Simulation summary

* wurtzite Si₀.₅Ge₀.₅, (0001) biaxial strain, ε = +3%: GFN1-xTB (tight binding) volume 24.2 Å³/atom
* Ti3CN in R-3: GGA-PBE volume 11.7 Å³/atom
* SnPt₂Co₂Sb in R3m, rhombohedral: PET-OMat-S (machine-learned potential) volume 19.0 Å³/atom
* Ti₂Ta₃C₃Sn₂ in P3m1, trigonal: GGA-PBEsol density 8.777 g/cm³, mean distance to the nearest neighbour 2.217 Å, lattice constant a 3.255 Å, lattice constant c 18.81 Å, mean distance from the Ta site to its first shell of neighbours 2.046 Å
* AlInO₃ in R32, rhombohedral: GGA-PBE calculated band gap 2.32 eV
* In in Pm-3m, cubic: PW91+SOC density of states within about 0.2 eV of the Fermi level 0.562 states/eV per atom, mean Fermi velocity 12.86 10⁵ m/s
* W₃NbCN₃ in P3m1, trigonal: GGA-PBE volume 10.6 Å³/atom
* ordered W₀.₇₅Mo₀.₂₅Si₂ in C2/m, monoclinic, under an applied pressure of 2 GPa: optB88-vdW density of states within about 0.4 eV of the Fermi level 0.130 states/eV per atom
* WP in P-6m2, +3% biaxial strain in the (0001) plane: WC volume 14.9 Å³/atom; vs measured: unstrained WP (Pnma): volume 14.39 Å³/atom (diffraction)
* K4AlTaCl12 in R-3m: MACE-MPA-0 (machine-learned potential) (remark: doubtful: it relaxed to a cell whose proportions differ from the given one's by over 8%) energy of formation -1.81 eV/atom
* ordered GeS₀.₂₅Se₀.₅Te₀.₂₅ in Pm, monoclinic: r²SCAN hole mass (harmonic mean over directions) 0.491 m_e
* InSe, freestanding sheet, under an in-plane biaxial strain of -1.5%: LDA mean electron mass 0.17 m_e
* Al4PSb3 in Cmmm: GGA-PBE (remark: doubtful: it includes the strain energy of another functional's geometry) energy of formation 0.15 eV/atom
* ordered In₀.₂₅Ga₀.₇₅N in P-4m2, tetragonal, (001) biaxial strain, ε = -1.2%: LDA calculated band gap 0.90 eV; vs measured: In0.25Ga0.75N (alloy, wurtzite, P63mc): band gap 2.71 eV (film, spectroscopic ellipsometry)
* c-BP: GW (G0W0@PBE) calculated smallest direct gap 4.341 eV; vs measured: BP (F-43m): smallest direct gap 4.25 eV (film, photo- and electroreflectance)
* ZnCoGeO₄ in Pnma, orthorhombic: r²SCAN net moment 0.00 μB/atom